DFT results

crystal	space group	expt.	functional	atomic volume [Å³/atom]
PdPtTa<sub>8</sub>	No. 2	-	r²SCAN	17.4
hexagonal B<sub>2</sub>Ta	-	volume = 8.98 Å³/atom (diffraction)	PBEsol	9.1